Calculated properties

GGA-PBE gives rhombohedral Na2HCl [#166] (ε_biax = -0.5% in the (10-10) plane) an out-of-plane strain normal to (10-10) of 0.397 %.

PET-MAD-S 1.6+D3(BJ) (machine-learned potential) gives monoclinic In3SbS2Se4 [#8] (uniaxially strained by +0.5% along [100]) an atomic volume of 25.4 A^3/atom.

GGA-PBE predicts that tetragonal tin dioxide [#137] (remark: doubtful) has a softest optical mode frequency at q = 0 (negative if unstable) of 35.24 cm⁻¹, an average ε_∞ of 6.117 and a n_avg (long-wavelength limit, mean over directions) of 2.473. When SnO2 (P42/mnm) is measured, the electronic permittivity is 4.05 (average over crystal directions). When SnO2 (tetragonal, P42/mnm) is measured, the refractive index is 1.996 (at 589 nm).

revTPSS gives trigonal TiTaNbC3 [#164] (P-3m1 atomic arrangement with 33% mixed pairs) (remark: doubtful: it includes the strain energy of another functional's geometry) an enthalpy of formation of -0.85 eV atom⁻¹.

DFT-LDA gives rhombohedral ordered ZnS0.6Se0.4 [#160] (sheared by +1.5% between the [11-20] and [1-100] axes) a hole effective mass m_h* harmonically averaged over directions of 0.360 m₀.

PET-OMat-S (machine-learned potential) predicts that tetragonal PtNi2CoAl2 [#99] has a softest optical mode frequency at q = 0 (negative if unstable) of 104.1 cm⁻¹.

GGA-PBEsol predicts that TiBiFe2O6 [R3] (-2.25% uniaxial strain along [0001]) (remark: not the ground state) has a mean transverse normal strain of 0.626 %.

DFT-LDA gives tetragonal Al3Ti2N3O4 [#119] (remark: doubtful) a D(E) averaged from about 0.4 eV below to about 0.4 eV above E_F of 0.330 states/eV per atom.

DFT-LDA gives trigonal ordered In0.25Ga0.75Se0.75S0.25 [#156] (uniaxially strained by +1.5% along [0001], zero transverse strain) a computed minimum direct band gap of 0.860 eV.

DFT-LDA gives tetragonal ScVZn2 [#123] (sheared by +2.4% between the [100] and [001] axes) a D(E) averaged from about 0.2 eV below to about 0.2 eV above E_F of 1.013 states/eV per atom, an avg. Fermi velocity v_F of 1.917 10⁵ m/s, a degree of spin polarisation around E_F of -1.52 % and a maximum site-projected spin moment of 1.136 μ_B.

MACE-MPA-0 (machine-learned potential) predicts that monoclinic H2InCrO4 [#6] has a softest optical mode frequency at q = 0 (negative if unstable) of 148.4 cm⁻¹.

r²SCAN gives tetragonal CaPbHf2O6 [#123] (fixed CaPbTi2O6 cell) a computed energy gap of 3.69 eV.

PET-MAD-S 1.6 (machine-learned potential) predicts that D022 MoAl3 has an elastic constant C11 of 157.5 GPa, an elastic constant C12 of 184.2 GPa, an elastic constant C13 of 58.88 GPa, an elastic constant C33 of 271.2 GPa and an elastic constant C44 of 94.43 GPa.

MACE-MPA-0 (machine-learned potential) predicts that orthorhombic Fe5Co2 [#69] (remark: without LO-TO splitting) has a highest phonon wavenumber at q = 0 (without LO–TO splitting) of 277 cm⁻¹.

SevenNet-0 (machine-learned potential) gives monoclinic ordered In0.5Al0.5As0.5Sb0.5 [#6] an atomic volume of 29.6 A^3/atom.

GGA-PBE gives rhombohedral Ga4C [#166] an atomic volume of 19.8 A^3/atom.

PBE+D3(BJ) gives Al3PAs2 [I-4m2] a computed energy gap of 1.43 eV.

GGA-PBEsol predicts that CoGa2O4 [Fd-3m] (on the lattice of MnGa2O4) (remark: doubtful) has a maximum site-projected spin moment of 2.521 μ_B.

GGA-PBE gives monoclinic CrCoNi2B4 [#6] (ε_biax = +1.5% in the (001) plane) a unit cell dimension a of 4.091 Å, a unit-cell edge length b of 3.039 Å, a unit-cell edge length c of 5.277 Å, a calculated density of 6.875 g cm⁻³, a nearest-neighbor distance averaged over all atoms of 1.971 Å and a shortest Cr–neighbor distance in the first coordination shell of 2.138 Å.

HSE06@PBE predicts that Sn3GeO8 [C2/m] (-4.5% uniaxial strain along [100]) has a computed energy gap of 2.37 eV.

GGA-PBEsol gives purple gold (AuAl2) an elastic constant C44 of 53.16 GPa, a VRH Poisson's ratio of 0.338, a polycrystalline longitudinal sound velocity of 4.714 km s⁻¹, a transverse wave speed c_T in a polycrystalline solid of 2.332 km s⁻¹ and an elastic-constant Debye temperature T_D of 297.4 K. Experimentally, it has a Debye temperature of 297 K (CaF2 type, calorimetric, from 1.4-4.2 K heat capacity, low-temperature calorimetry).

r²SCAN predicts that Cu2NiCrF7 [Imma] has a magnetization M of 0.10 μB/atom.

PBE+D3(BJ) predicts that orthorhombic W2MoVS8 [#25] has a D(E) averaged from about 0.4 eV below to about 0.4 eV above E_F of 0.243 states/eV per atom.

DFT-LDA predicts that rhombohedral indium monosulfide [#160] (remark: without LO-TO splitting) has a highest phonon wavenumber at q = 0 (without LO–TO splitting) of 299 cm⁻¹. Experiment gives InS (Pnnm) a highest zone-centre phonon of 317.6 cm⁻¹ (single crystal, 300 K, Raman scattering).

DFT-LDA predicts that rhombohedral ordered Mg0.5Zn0.5SiO3 [#146] has an atomic volume of 8.7 A^3/atom.

GGA-PBEsol predicts that cubic Laves phase NaAu2 (ε_biax = -0.5% in the (001) plane) (remark: doubtful: it includes the strain energy of another functional's geometry) has an energy relative to the unstrained structure of -1.790 meV atom⁻¹.

GW (G₀W₀@PBE) gives trigonal ordered Mg0.5Zn0.5O [#156] (ε_biax = +2% in the (0001) plane) a computed energy gap of 3.51 eV. Measurements on Mg0.5Zn0.5O (alloy, P63mc) find a band gap of 4.5 eV (film).

PET-MAD-S 1.6 (machine-learned potential) predicts that CoNiSi4 [P4/mmm] (-1% biaxial strain in the (001) plane) has a softest optical mode frequency at q = 0 (negative if unstable) of 202.5 cm⁻¹.

GGA-PBEsol predicts that tetragonal Fe2PtNi5 [#123] (uniaxially strained by +1% along [001]) has a D(E) averaged from about 0.2 eV below to about 0.2 eV above E_F of 0.808 states/eV per atom, a degree of spin polarisation around E_F of -59.67 %, a maximum site-projected spin moment of 2.914 μ_B, an energy relative to the unstrained structure of 0.656 meV atom⁻¹ and a uniaxial stress (tension positive) of 1.866 GPa.

PET-OMat-S (machine-learned potential) predicts that Hf3SiO8 [C2/m] has an atomic volume of 11.4 A^3/atom.

GW (G₀W₀@PBE) gives cubic VCoSi [#216] a computed minimum direct band gap of 1.698 eV.

MACE-MPA-0+D3(BJ) (machine-learned potential) gives orthorhombic CdSnZn2O4 [#44] (remark: without LO-TO splitting) a highest phonon wavenumber at q = 0 (without LO–TO splitting) of 526 cm⁻¹.